Relaxed structures from a DFT study of Re on Cd's site in CdS (F-43m)

They can include metastable forms and reference structures, such as a clean host or a free molecule. Learned potentials proposed many of the starting structures, and made any amorphous part.

A periodic cell (Cd63ReS64, charge +1), relaxed in r2SCAN:
128
Lattice="-11.755 0 11.755 0 11.755 11.755 -11.755 11.755 0" pbc="T T T"
Cd -2.926 2.926 0.023
Cd -8.824 8.823 0.021
Cd -2.927 0.02 2.927
Cd -5.881 2.941 2.942
Cd -0.021 2.926 2.925
Cd -8.812 5.871 2.942
Cd -2.941 5.881 2.94
Cd -11.729 8.821 2.931
Cd -5.872 8.813 2.94
Cd -8.825 11.73 2.928
S -4.405 4.404 4.406
S -7.348 7.346 4.406
S -10.292 10.291 4.41
S -13.215 13.214 4.408
Cd -8.812 2.941 5.872
Cd -2.941 2.941 5.88
Cd -5.877 5.878 5.877
Cd -14.689 8.82 5.882
Cd -8.813 8.813 5.882
Cd -2.941 8.813 5.871
Cd -11.756 11.757 5.9
Cd -8.82 14.69 5.881
S -7.348 4.404 7.348
S -10.29 7.343 7.346
S -4.405 7.347 7.348
S -7.346 10.289 7.346
S -16.163 13.216 7.344
S -13.219 16.16 7.345
S -13.225 10.282 7.352
S -10.283 13.224 7.352
Cd -8.823 0.019 8.822
Cd -11.729 2.926 8.826
Cd -5.872 2.941 8.811
Cd -14.688 5.881 8.819
Cd -8.813 5.882 8.812
Cd -2.942 5.872 8.812
Cd -17.625 8.819 8.818
Cd -11.751 8.82 8.819
Cd -5.882 8.813 8.813
Cd -0.022 8.825 8.824
Cd -2.929 11.729 8.825
Cd -14.69 11.759 8.819
Cd -8.82 11.752 8.82
Cd -11.758 14.691 8.819
Cd -5.882 14.691 8.82
Cd -8.82 17.626 8.819
S -10.293 4.407 10.293
S -13.226 7.35 10.283
S -7.346 7.343 10.291
S -16.157 10.282 10.283
S -10.286 10.284 10.287
S -4.41 10.291 10.293
S -19.1 13.213 10.291
S -13.222 13.22 10.286
S -7.352 13.224 10.284
S -16.163 16.16 10.29
S -10.283 16.155 10.284
S -13.216 19.096 10.292
Cd -8.827 2.926 11.73
Cd -2.927 8.826 11.731
Cd -11.755 5.902 11.754
Cd -14.69 8.82 11.757
Cd -8.819 8.82 11.751
Cd -17.609 11.757 11.753
Cd -11.755 11.755 11.754
Cd -5.901 11.757 11.755
Cd -14.689 14.69 11.75
Cd -8.82 14.691 11.758
Cd -17.632 17.632 11.76
Cd -11.755 17.61 11.754
Re -11.757 23.496 11.752
S -22.186 13.072 13.074
S -13.079 22.177 13.085
S -13.215 4.407 13.215
S -16.162 7.343 13.218
S -10.283 7.35 13.225
S -19.099 10.291 13.215
S -13.222 10.284 13.222
S -7.351 10.282 13.226
S -16.156 13.223 13.225
S -10.286 13.22 13.222
S -4.409 13.213 13.217
S -19.124 16.136 13.216
S -13.224 16.155 13.225
S -7.345 16.16 13.219
S -16.138 19.122 13.218
S -10.291 19.095 13.216
Cd -8.819 5.881 14.688
Cd -11.758 8.821 14.689
Cd -5.881 8.82 14.688
Cd -14.689 11.752 14.688
Cd -8.819 11.759 14.69
Cd -17.627 14.691 14.688
Cd -11.751 14.69 14.689
Cd -14.689 17.627 14.688
S -19.124 13.218 16.139
S -22.046 16.136 16.138
S -13.219 19.12 16.141
S -16.138 22.043 16.139
S -13.218 7.343 16.163
S -16.163 10.289 16.162
S -10.283 10.282 16.157
S -13.225 13.223 16.156
S -7.344 13.216 16.164
S -16.161 16.159 16.161
S -10.289 16.16 16.164
S -19.101 19.099 16.16
Cd -8.819 8.819 17.624
Cd -17.632 11.76 17.632
Cd -11.754 11.757 17.608
Cd -14.689 14.691 17.626
Cd -23.504 17.632 17.631
Cd -17.631 17.633 17.631
Cd -11.759 17.631 17.633
Cd -17.63 23.503 17.63
S -13.215 10.291 19.099
S -16.138 13.218 19.126
S -10.291 13.213 19.099
S -13.218 16.135 19.125
S -19.102 16.159 19.102
S -22.044 19.122 19.124
S -16.16 19.099 19.102
S -19.121 22.042 19.122
S -16.138 16.135 22.046
S -19.122 19.12 22.044
S -13.075 13.077 22.186
S -22.178 22.18 22.182
Cd -17.631 17.631 23.504

A periodic cell (Cd63ReS64, atomic moments summing to 4 μB), relaxed in r2SCAN:
128
Lattice="-11.755 0 11.755 0 11.755 11.755 -11.755 11.755 0" pbc="T T T"
Cd -5.886 8.826 2.938
Cd -14.673 11.753 2.919
S -4.406 4.403 4.407
S -7.348 7.343 4.408
S -10.29 10.289 4.4
S -13.217 13.219 4.399
Cd -11.759 5.877 5.88
Cd -5.878 5.876 5.878
Cd -14.693 8.82 5.875
Cd -8.816 8.826 5.871
Cd -11.755 11.756 5.875
Cd -14.692 14.686 5.872
S -7.349 4.403 7.349
S -10.284 7.349 7.343
S -4.407 7.343 7.348
S -13.225 10.285 7.346
S -7.343 10.286 7.346
S -16.165 13.22 7.346
S -10.283 13.22 7.345
S -13.224 16.156 7.342
Cd -11.758 2.931 8.835
Cd -5.886 2.931 8.819
Cd -14.695 5.885 8.816
Cd -8.816 5.883 8.816
Cd -17.638 8.821 8.818
Cd -11.754 8.821 8.814
Cd -5.868 8.826 8.817
Cd -14.696 11.755 8.816
Cd -8.813 11.757 8.816
Cd -11.755 14.69 8.814
Cd -14.696 17.626 8.815
Cd -8.816 17.632 8.817
Cd -11.757 20.576 8.827
S -10.29 4.41 10.29
S -7.34 7.349 10.284
S -13.227 7.352 10.285
S -16.169 10.286 10.288
S -10.283 10.285 10.285
S -4.395 10.289 10.29
S -19.114 13.219 10.292
S -13.225 13.22 10.286
S -7.34 13.22 10.286
S -16.169 16.156 10.286
S -10.282 16.153 10.285
S -13.22 19.092 10.288
Cd -14.674 2.93 11.753
Cd -8.835 2.932 11.756
Cd -17.63 5.877 11.752
Cd -11.755 5.89 11.756
Cd -5.879 5.877 11.758
Cd -14.698 8.822 11.756
Cd -8.812 8.822 11.754
Cd -17.641 11.756 11.756
Cd -11.755 11.756 11.755
Cd -5.87 11.756 11.755
Cd -14.698 14.69 11.755
Cd -8.812 14.69 11.756
Cd -11.754 17.621 11.755
Cd -14.679 20.578 11.752
Cd -8.829 20.578 11.757
Re -11.75 23.49 11.757
S -13.22 4.41 13.221
S -16.169 7.349 13.227
S -10.283 7.352 13.226
S -19.114 10.289 13.222
S -13.226 10.285 13.226
S -7.341 10.286 13.224
S -22.103 13.171 13.163
S -16.168 13.22 13.225
S -10.284 13.22 13.226
S -4.396 13.219 13.219
S -19.114 16.154 13.223
S -13.226 16.153 13.226
S -7.341 16.156 13.225
S -16.155 19.104 13.222
S -10.288 19.093 13.223
S -13.169 22.081 13.171
Cd -11.754 2.932 14.677
Cd -14.695 5.883 14.694
Cd -8.815 5.884 14.694
Cd -11.756 8.821 14.696
Cd -5.872 8.82 14.692
Cd -20.594 11.769 14.675
Cd -14.697 11.757 14.695
Cd -8.814 11.755 14.694
Cd -17.636 14.696 14.693
Cd -11.754 14.69 14.697
Cd -5.87 14.686 14.691
Cd -14.694 17.632 14.693
Cd -8.815 17.627 14.695
Cd -11.754 20.578 14.682
S -13.226 7.349 16.168
S -16.166 10.286 16.166
S -10.285 10.286 16.166
S -19.113 13.22 16.153
S -13.226 13.22 16.167
S -7.345 13.22 16.165
S -22.04 16.153 16.152
S -16.165 16.16 16.164
S -10.286 16.156 16.169
S -19.099 19.106 16.164
S -13.222 19.104 16.157
S -16.153 22.044 16.154
Cd -11.752 5.877 17.63
Cd -14.694 8.825 17.639
Cd -8.817 8.82 17.635
Cd -17.632 11.767 17.634
Cd -11.756 11.756 17.636
Cd -20.571 14.696 17.632
Cd -14.694 14.696 17.634
Cd -8.819 14.686 17.639
Cd -17.633 17.636 17.632
Cd -17.633 23.504 17.633
S -13.219 10.288 19.112
S -16.149 13.22 19.115
S -10.293 13.219 19.112
S -19.099 16.16 19.103
S -13.224 16.153 19.115
S -22.042 19.103 19.108
S -16.166 19.106 19.102
S -19.113 22.044 19.112
Cd -14.669 11.769 20.593
Cd -8.839 11.753 20.591
Cd -17.629 14.695 20.573
S -16.15 16.153 22.043
S -19.108 19.104 22.045
S -13.157 13.168 22.107
S -22.094 22.078 22.093

A periodic cell (Cd63ReS64, charge +2, atomic moments summing to 0.9 μB), relaxed in r2SCAN:
128
Lattice="-11.755 0 11.755 0 11.755 11.755 -11.755 11.755 0" pbc="T T T"
Cd -5.877 5.877 -0.001
Cd -2.958 2.963 0.057
Cd -8.796 8.788 0.055
Cd -5.888 2.948 2.95
Cd -2.948 5.891 2.95
Cd -5.867 8.807 2.949
Cd -2.958 0.053 2.967
Cd -0.063 2.982 2.982
Cd -8.808 5.864 2.95
Cd -11.698 8.779 2.976
Cd -8.794 11.697 2.969
S -4.404 4.403 4.407
S -7.35 7.346 4.407
S -10.301 10.291 4.42
S -13.208 13.212 4.42
Cd -8.808 2.948 5.865
Cd -2.947 2.949 5.891
Cd -5.878 5.877 5.878
Cd -14.696 8.823 5.893
Cd -8.808 8.806 5.891
Cd -2.948 8.806 5.865
Cd -17.632 11.753 5.878
Cd -11.754 11.756 5.928
Cd -5.879 11.757 5.877
Cd -8.815 14.69 5.893
S -7.351 4.403 7.349
S -10.295 7.342 7.346
S -4.405 7.346 7.349
S -7.346 10.288 7.346
S -16.165 13.217 7.346
S -13.215 16.163 7.346
S -13.23 10.28 7.356
S -10.279 13.227 7.357
Cd -8.796 0.052 8.789
Cd -5.867 2.948 8.807
Cd -11.693 2.98 8.774
Cd -14.696 5.892 8.823
Cd -8.808 5.89 8.807
Cd -2.948 5.865 8.806
Cd -17.622 8.82 8.82
Cd -11.75 8.822 8.822
Cd -5.89 8.806 8.807
Cd -0.058 8.78 8.78
Cd -8.819 11.75 8.823
Cd -2.964 11.696 8.786
Cd -14.691 11.761 8.822
Cd -11.76 14.69 8.822
Cd -5.888 14.692 8.822
Cd -8.815 17.619 8.823
S -10.303 4.417 10.296
S -7.346 7.342 10.291
S -13.231 7.354 10.282
S -16.159 10.28 10.283
S -10.286 10.284 10.287
S -4.414 10.292 10.296
S -19.098 13.212 10.295
S -13.224 13.221 10.287
S -7.352 13.226 10.283
S -16.165 16.162 10.291
S -10.28 16.153 10.283
S -13.208 19.088 10.294
Cd -8.8 2.962 11.7
Cd -2.959 8.788 11.701
Cd -14.691 14.689 11.749
Cd -11.756 5.928 11.755
Cd -5.879 5.877 11.757
Cd -14.692 8.823 11.761
Cd -8.819 8.823 11.75
Cd -17.595 11.757 11.755
Cd -11.755 11.755 11.755
Cd -5.916 11.757 11.756
Cd -8.82 14.689 11.761
Cd -11.755 17.586 11.755
Re -11.754 23.499 11.757
S -22.191 13.056 13.058
S -13.085 22.198 13.06
S -13.208 4.418 13.216
S -16.164 7.343 13.22
S -10.28 7.354 13.229
S -19.096 10.293 13.216
S -13.224 10.284 13.224
S -7.351 10.28 13.228
S -16.159 13.226 13.228
S -10.286 13.221 13.224
S -4.412 13.212 13.217
S -19.125 16.138 13.222
S -13.23 16.153 13.228
S -7.345 16.162 13.221
S -16.144 19.12 13.223
S -10.301 19.088 13.218
Cd -8.815 5.892 14.688
Cd -11.761 8.822 14.689
Cd -5.888 8.82 14.69
Cd -14.692 11.75 14.687
Cd -8.819 11.761 14.688
Cd -17.624 14.692 14.689
Cd -11.751 14.689 14.688
Cd -14.696 17.618 14.687
S -19.124 13.224 16.142
S -22.03 16.143 16.146
S -13.235 19.119 16.143
S -16.143 22.039 16.143
S -13.216 7.343 16.166
S -16.164 10.289 16.165
S -10.28 10.28 16.155
S -13.231 13.227 16.154
S -7.345 13.216 16.166
S -16.168 16.162 16.163
S -10.294 16.162 16.166
S -19.099 19.1 16.164
Cd -8.815 8.823 17.618
Cd -11.757 11.756 17.583
Cd -14.696 14.689 17.617
Cd -23.505 17.635 17.635
Cd -17.633 17.634 17.633
Cd -11.76 17.634 17.631
S -13.209 10.292 19.091
S -16.143 13.224 19.124
S -10.302 13.211 19.091
S -13.235 16.142 19.121
S -19.098 16.162 19.103
S -22.03 19.12 19.123
S -16.166 19.099 19.102
S -19.122 22.039 19.123
S -16.141 16.138 22.044
S -19.121 19.12 22.043
S -13.075 13.053 22.211
S -22.181 22.198 22.206

A periodic cell (Cd26ReS27, charge +3, net moment 2 μB), relaxed in HSE06 with forces of up to 0.15 eV/Å left:
54
Lattice="-8.8163 0 8.8163 0 8.8163 8.8163 -8.8163 8.8163 0" pbc="T T T"
Cd -3.027 3.03 0.113
Cd -5.816 5.819 0.096
Cd -5.872 2.945 2.945
Cd -2.946 5.877 2.945
Cd -3.001 0.1 3.004
Cd -0.109 3.026 3.023
Cd -8.719 5.81 3.009
Cd -5.802 8.718 3.015
S -4.406 4.401 4.41
S -7.356 7.354 4.421
S -10.269 10.27 4.423
Cd -5.806 0.101 5.807
Cd -8.707 3.022 5.797
Cd -0.096 5.817 5.813
Cd -3.026 8.713 5.792
Cd -2.942 2.946 5.875
Cd -11.739 5.901 5.893
Cd -5.87 5.875 5.872
Cd -8.813 8.819 5.919
Cd -5.898 11.747 5.896
S -10.286 7.343 7.346
S -7.345 10.285 7.347
S -7.359 4.418 7.36
S -4.418 7.355 7.359
S -13.209 10.269 7.361
S -10.272 13.209 7.359
Cd -5.796 3.022 8.708
Cd -2.999 5.819 8.722
Cd -8.816 5.926 8.815
Cd -11.714 8.819 8.818
Cd -5.918 8.821 8.814
Cd -8.816 11.72 8.817
Re -8.812 17.616 8.819
S -16.353 10.095 10.092
S -10.112 16.334 10.113
S -10.272 4.42 10.274
S -7.345 7.344 10.287
S -13.212 7.356 10.277
S -10.286 10.284 10.287
S -4.419 10.269 10.274
S -13.221 13.225 10.293
S -7.356 13.208 10.277
Cd -5.892 5.902 11.737
Cd -8.818 8.821 11.713
Cd -11.738 11.745 11.734
S -10.275 7.357 13.214
S -13.227 10.302 13.223
S -7.359 10.269 13.213
S -16.153 13.227 13.227
S -10.296 13.221 13.225
S -13.22 16.157 13.223
S -13.228 13.227 16.155
S -16.333 16.335 16.337
S -10.089 10.088 16.364

A periodic cell (Cd26ReS27, charge -1), relaxed in HSE06:
54
Lattice="-8.8163 0 8.8163 0 8.8163 8.8163 -8.8163 8.8163 0" pbc="T T T"
Cd -8.813 5.92 2.907
Cd -8.778 11.713 2.943
S -4.4 4.393 4.403
S -7.332 7.332 4.411
S -10.275 10.257 4.402
Cd -11.755 5.884 5.87
Cd -5.882 5.854 5.888
Cd -8.802 8.806 5.878
Cd -11.747 11.748 5.869
S -7.346 4.343 7.347
S -10.269 7.323 7.35
S -4.401 7.335 7.336
S -13.217 10.257 7.339
S -7.342 10.278 7.348
S -10.278 13.222 7.342
Re -8.814 0.095 8.797
Cd -8.808 5.842 8.807
Cd -14.715 5.916 8.814
Cd -2.898 5.922 8.813
Cd -11.742 8.806 8.814
Cd -5.872 8.807 8.806
Cd -14.68 11.714 8.834
Cd -2.943 11.72 8.78
Cd -8.807 11.762 8.812
S -10.079 16.323 10.089
S -16.244 10.112 10.191
S -10.264 4.34 10.27
S -13.208 7.333 10.288
S -7.346 7.323 10.269
S -10.275 10.28 10.276
S -4.392 10.255 10.281
S -13.21 13.235 10.261
S -7.34 13.222 10.285
Cd -11.73 5.845 11.731
Cd -8.814 8.807 11.74
Cd -5.866 11.746 11.745
Cd -11.744 11.767 11.74
Cd -11.694 17.587 11.702
Cd -14.661 8.818 11.776
Cd -14.683 14.698 11.751
S -10.284 7.332 13.21
S -13.22 10.332 13.219
S -7.336 10.258 13.216
S -16.167 13.236 13.227
S -10.277 13.238 13.208
S -13.217 16.183 13.217
Cd -8.808 5.922 14.719
Cd -11.775 8.822 14.655
Cd -8.834 11.727 14.663
Cd -14.696 11.768 14.698
Cd -14.736 17.592 14.734
S -10.195 10.134 16.231
S -13.226 13.235 16.168
S -16.341 16.319 16.352

A periodic cell (Cd26ReS27, charge +5), relaxed in HSE06 with forces of up to 0.15 eV/Å left:
54
Lattice="-8.8163 0 8.8163 0 8.8163 8.8163 -8.8163 8.8163 0" pbc="T T T"
Cd -3.165 3.146 0.194
Cd -5.735 5.717 0.172
Cd -2.953 5.86 2.935
Cd -3.117 0.181 3.101
Cd -0.212 3.13 3.131
Cd -8.643 5.717 3.084
Cd -5.698 8.618 3.119
S -4.412 4.379 4.405
S -7.37 7.353 4.43
S -10.263 10.243 4.429
Cd -5.717 0.182 5.7
Cd -8.621 3.146 5.654
Cd -0.197 5.709 5.709
Cd -3.154 8.612 5.663
Cd -11.735 5.917 5.898
Cd -5.879 5.86 5.867
Cd -8.818 8.803 5.945
Cd -11.761 11.74 5.874
Cd -5.931 11.725 5.906
S -10.292 7.334 7.341
S -7.355 10.271 7.341
S -7.38 4.416 7.364
S -4.441 7.356 7.357
S -13.206 10.243 7.372
S -10.269 13.18 7.366
Cd -5.685 3.131 8.608
Cd -3.105 5.711 8.625
Cd -8.825 5.945 8.808
Cd -11.688 8.803 8.816
Cd -5.96 8.806 8.804
Cd -8.822 11.674 8.812
Re -8.82 17.6 8.814
S -16.409 10.03 10.039
S -10.075 16.365 10.061
S -4.441 10.247 10.248
S -10.272 4.416 10.252
S -7.357 7.335 10.277
S -13.206 7.353 10.262
S -10.293 10.271 10.278
S -13.223 13.227 10.316
S -7.375 13.179 10.259
Cd -5.918 5.912 11.716
Cd -8.83 8.806 11.673
Cd -11.726 11.725 11.704
Cd -5.883 11.742 11.75
S -10.278 7.356 13.19
S -7.385 10.247 13.192
S -13.238 10.335 13.211
S -16.136 13.226 13.225
S -10.337 13.232 13.2
S -13.234 16.126 13.216
S -13.251 13.232 16.11
S -10.047 10.021 16.407
S -16.388 16.365 16.378

A periodic cell (Cd26ReS27, charge +4, net moment 1 μB), relaxed in HSE06 with forces of up to 0.28 eV/Å left:
54
Lattice="-8.8163 0 8.8163 0 8.8163 8.8163 -8.8163 8.8163 0" pbc="T T T"
Cd -3.065 3.072 0.15
Cd -5.799 5.788 0.129
Cd -5.87 2.947 2.94
Cd -2.964 5.875 2.938
Cd -3.039 0.146 3.051
Cd -0.18 3.122 3.115
Cd -8.663 5.756 3.065
Cd -5.752 8.667 3.073
S -4.41 4.398 4.405
S -7.361 7.357 4.44
S -10.262 10.27 4.441
Cd -8.653 3.102 5.711
Cd -3.065 8.671 5.742
Cd -5.777 0.144 5.755
Cd -0.154 5.771 5.757
Cd -2.952 2.947 5.869
Cd -11.743 5.92 5.906
Cd -5.861 5.873 5.87
Cd -8.811 8.82 5.941
Cd -5.903 11.741 5.915
S -10.287 7.35 7.348
S -7.37 4.437 7.354
S -4.426 7.362 7.359
S -13.208 10.263 7.357
S -7.345 10.281 7.352
S -10.266 13.191 7.354
Cd -5.756 3.074 8.656
Cd -3.026 5.784 8.675
Cd -8.817 5.948 8.814
Cd -11.704 8.821 8.813
Cd -5.93 8.819 8.813
Cd -8.819 11.702 8.813
Re -8.826 17.602 8.808
S -16.367 10.055 10.022
S -10.126 16.369 10.055
S -10.269 4.438 10.271
S -7.347 7.349 10.281
S -13.211 7.363 10.266
S -10.289 10.281 10.277
S -4.426 10.263 10.269
S -13.219 13.233 10.288
S -7.368 13.191 10.272
Cd -5.892 5.919 11.72
Cd -8.825 8.819 11.688
Cd -11.737 11.738 11.71
S -10.277 7.357 13.187
S -13.227 10.317 13.223
S -7.372 10.269 13.187
S -16.13 13.244 13.239
S -10.325 13.236 13.211
S -13.222 16.157 13.22
S -13.234 13.235 16.154
S -10.083 10.06 16.402
S -16.332 16.368 16.378

A periodic cell (Cd26ReS27, charge +1, net moment 2 μB), relaxed in HSE06:
54
Lattice="-8.8163 0 8.8163 0 8.8163 8.8163 -8.8163 8.8163 0" pbc="T T T"
Cd -5.909 5.916 0.036
Cd -2.92 0.032 2.938
Cd -5.874 2.944 2.939
Cd -2.928 5.84 2.923
Cd -8.777 5.906 2.939
Cd -5.836 8.756 2.994
Cd -8.833 11.76 2.968
S -4.405 4.394 4.41
S -7.34 7.329 4.449
S -10.271 10.277 4.426
Cd -2.984 8.765 5.821
Cd -5.893 0.032 5.879
Cd -2.938 2.947 5.881
Cd -5.882 5.838 5.899
Cd -11.759 5.896 5.886
Cd -0.037 5.907 5.878
Cd -8.81 8.819 5.903
Cd -5.885 11.768 5.894
S -4.422 7.336 7.344
S -10.271 13.223 7.349
S -7.369 4.361 7.369
S -10.284 7.339 7.353
S -13.22 10.275 7.35
S -7.339 10.285 7.353
Re -8.817 0.098 8.816
Cd -8.816 5.886 8.815
Cd -2.905 5.916 8.786
Cd -11.747 8.818 8.817
Cd -5.885 8.818 8.815
Cd -14.685 11.739 8.815
Cd -2.954 11.745 8.818
Cd -8.815 11.752 8.816
S -10.122 16.34 10.138
S -16.219 10.092 10.239
S -10.264 4.363 10.264
S -13.202 7.333 10.294
S -7.347 7.34 10.28
S -10.29 10.286 10.281
S -4.408 10.274 10.284
S -13.211 13.243 10.261
S -7.355 13.219 10.289
Cd -5.874 5.895 11.744
Cd -8.822 8.82 11.728
Cd -11.751 11.767 11.736
S -10.287 7.336 13.193
S -13.227 10.304 13.222
S -7.359 10.276 13.211
S -16.165 13.243 13.235
S -10.286 13.244 13.211
S -13.224 16.185 13.224
Cd -8.803 11.763 14.659
S -10.233 10.107 16.207
S -13.241 13.246 16.185
S -16.32 16.342 16.319

A periodic cell (Cd26ReS27, charge +1), relaxed in HSE06 with forces of up to 0.13 eV/Å left:
54
Lattice="-8.8163 0 8.8163 0 8.8163 8.8163 -8.8163 8.8163 0" pbc="T T T"
Cd -2.939 2.939 0.021
Cd -5.883 5.889 0.028
Cd -2.937 0.04 2.943
Cd -5.875 2.944 2.939
Cd -0.023 2.942 2.944
Cd -8.786 5.886 2.943
Cd -2.943 5.871 2.94
Cd -5.867 8.783 2.954
S -4.406 4.397 4.41
S -7.348 7.348 4.422
S -10.272 10.277 4.42
Cd -5.879 0.04 5.873
Cd -8.793 2.943 5.871
Cd -2.939 2.943 5.879
Cd -11.755 5.895 5.882
Cd -5.871 5.87 5.878
Cd -0.029 5.888 5.874
Cd -8.813 8.82 5.901
Cd -2.949 8.785 5.862
Cd -5.885 11.762 5.886
S -4.411 7.35 7.35
S -10.279 13.219 7.349
S -7.35 4.403 7.351
S -10.284 7.34 7.351
S -13.219 10.276 7.356
S -7.344 10.288 7.351
Cd -5.88 2.937 8.796
Cd -8.816 5.887 8.816
Cd -2.932 5.89 8.79
Cd -11.74 8.82 8.818
Cd -5.892 8.82 8.815
Cd -8.816 11.752 8.816
Re -8.814 17.622 8.819
S -16.292 10.135 10.16
S -10.152 16.302 10.159
S -10.281 4.403 10.283
S -13.218 7.349 10.285
S -7.347 7.341 10.283
S -10.286 10.288 10.283
S -4.411 10.277 10.278
S -13.222 13.227 10.275
S -7.35 13.218 10.286
Cd -5.879 5.894 11.748
Cd -8.819 8.821 11.731
Cd -11.75 11.761 11.745
S -10.282 7.35 13.214
S -13.224 10.293 13.225
S -7.358 10.277 13.215
S -16.167 13.227 13.225
S -10.283 13.227 13.224
S -13.224 16.177 13.225
S -13.226 13.227 16.173
S -10.155 10.136 16.292
S -16.293 16.303 16.293

A periodic cell (Cd26ReS27, net moment 1 μB), relaxed in HSE06:
54
Lattice="-8.8163 0 8.8163 0 8.8163 8.8163 -8.8163 8.8163 0" pbc="T T T"
Cd -5.866 2.931 2.934
Cd -8.796 5.916 2.903
Cd -5.853 8.792 2.95
S -4.399 4.394 4.402
S -7.332 7.331 4.422
S -10.276 10.269 4.404
Cd -2.951 8.798 5.847
Cd -2.935 2.935 5.87
Cd -11.749 5.881 5.87
Cd -5.878 5.853 5.886
Cd -8.808 8.815 5.875
S -10.275 7.333 7.344
S -4.41 7.335 7.338
S -13.217 10.265 7.341
S -7.339 10.279 7.342
S -10.276 13.215 7.339
S -7.351 4.364 7.353
Re -8.814 0.066 8.804
Cd -14.718 5.916 8.817
Cd -8.811 5.867 8.81
Cd -2.893 5.921 8.805
Cd -11.746 8.814 8.812
Cd -5.873 8.816 8.808
Cd -14.697 11.715 8.825
Cd -8.81 11.758 8.81
S -10.111 16.306 10.127
S -16.227 10.109 10.207
S -10.266 4.363 10.269
S -13.2 7.33 10.285
S -7.342 7.334 10.276
S -10.278 10.278 10.279
S -4.396 10.266 10.279
S -13.21 13.23 10.258
S -7.336 13.21 10.281
Cd -11.736 5.852 11.738
Cd -5.87 5.88 11.746
Cd -8.812 8.815 11.744
Cd -17.607 11.716 11.739
Cd -11.745 11.765 11.741
Cd -11.707 17.614 11.712
S -10.28 7.332 13.205
S -13.219 10.299 13.215
S -7.339 10.265 13.218
S -16.171 13.229 13.224
S -10.267 13.232 13.207
S -13.216 16.177 13.216
Cd -8.812 5.919 14.72
Cd -8.823 11.725 14.684
Cd -14.693 11.763 14.692
Cd -14.723 17.612 14.722
S -10.211 10.13 16.215
S -13.225 13.23 16.171
S -16.31 16.307 16.319
Cd -11.743 11.722 17.607

A periodic cell (Cd26ReS27, net moment 3 μB), relaxed in HSE06:
54
Lattice="-8.8163 0 8.8163 0 8.8163 8.8163 -8.8163 8.8163 0" pbc="T T T"
Cd -8.77 5.846 2.924
S -4.401 4.384 4.402
S -7.337 7.333 4.401
S -10.261 10.267 4.379
Cd -8.805 2.98 5.864
Cd -0.031 5.842 5.873
Cd -11.766 5.909 5.866
Cd -5.847 5.893 5.87
Cd -8.805 8.815 5.864
Cd -11.781 11.693 5.853
S -7.342 4.433 7.34
S -4.362 7.34 7.343
S -10.288 7.356 7.34
S -7.319 10.26 7.334
S -10.287 13.142 7.321
S -13.27 10.261 7.354
Re -8.799 0.016 8.815
Cd -11.708 2.954 8.794
Cd -5.907 2.954 8.822
Cd -8.809 5.909 8.81
Cd -11.778 8.813 8.812
Cd -5.841 8.813 8.807
Cd -8.809 11.713 8.808
Cd -11.687 14.68 8.787
Cd -5.93 14.678 8.827
S -10.09 16.189 10.148
S -16.259 10.234 10.232
S -10.275 4.434 10.281
S -13.254 7.337 10.275
S -7.33 7.357 10.281
S -10.297 10.263 10.284
S -4.347 10.262 10.264
S -7.33 13.143 10.297
S -13.209 13.235 10.265
Cd -11.773 5.893 11.749
Cd -5.852 5.907 11.747
Cd -14.724 8.838 11.734
Cd -11.76 11.754 11.745
Cd -11.658 17.584 11.681
Cd -8.817 2.98 11.755
Cd -8.816 8.817 11.754
Cd -5.838 11.693 11.763
S -10.278 7.331 13.219
S -13.214 10.272 13.221
S -7.356 10.268 13.24
S -16.135 13.236 13.221
S -10.297 13.238 13.212
S -13.217 16.212 13.216
Cd -11.702 8.841 14.706
Cd -14.675 11.753 14.69
Cd -14.779 17.583 14.75
S -10.166 10.23 16.215
S -13.22 13.235 16.167
S -16.342 16.185 16.284

A periodic cell (Cd26ReS27, net moment 5 μB), relaxed in HSE06:
54
Lattice="-8.8163 0 8.8163 0 8.8163 8.8163 -8.8163 8.8163 0" pbc="T T T"
Cd -8.792 5.863 2.928
Cd -2.95 5.886 2.936
S -4.401 4.381 4.402
S -7.335 7.336 4.396
S -10.269 10.269 4.394
Cd -8.804 2.95 5.877
Cd -11.757 5.892 5.867
Cd -5.853 5.886 5.865
Cd -0.01 5.861 5.872
Cd -8.803 8.812 5.867
Cd -11.758 11.724 5.869
S -7.336 4.421 7.338
S -10.286 7.349 7.341
S -4.375 7.334 7.337
S -13.241 10.271 7.343
S -7.322 10.266 7.335
S -10.275 13.188 7.341
Cd -11.724 2.943 8.805
Cd -5.891 2.945 8.811
Cd -8.81 5.898 8.809
Re -17.618 8.814 8.813
Cd -11.773 8.811 8.813
Cd -5.846 8.811 8.804
Cd -8.809 11.724 8.808
Cd -11.724 14.684 8.801
Cd -5.893 14.683 8.814
S -16.202 10.255 10.246
S -10.222 16.161 10.24
S -10.28 4.421 10.282
S -13.241 7.333 10.282
S -7.331 7.35 10.279
S -10.294 10.267 10.283
S -4.375 10.272 10.276
S -13.219 13.22 10.27
S -7.342 13.189 10.277
Cd -8.816 2.951 11.742
Cd -5.861 5.892 11.748
Cd -14.706 8.834 11.739
Cd -5.861 11.725 11.748
Cd -11.755 11.761 11.748
Cd -11.711 17.616 11.722
Cd -8.817 8.812 11.75
S -10.28 7.335 13.224
S -13.214 10.277 13.22
S -7.347 10.27 13.225
S -16.152 13.22 13.212
S -10.279 13.22 13.223
S -13.217 16.182 13.217
Cd -11.723 8.834 14.699
Cd -5.908 8.8 14.709
Cd -14.68 11.761 14.686
S -10.223 10.251 16.197
S -13.211 13.219 16.164
S -16.209 16.159 16.194
